Computed values

When KMgBi (P4/nmm) is measured, the band gap is 0.02 eV (single crystal, 5.2 K, scanning tunnelling spectroscopy). Calculations on KMgBi (P4/nmm) with GGA-PBEsol yield a theoretical minimum vertical band gap of 0.463 eV.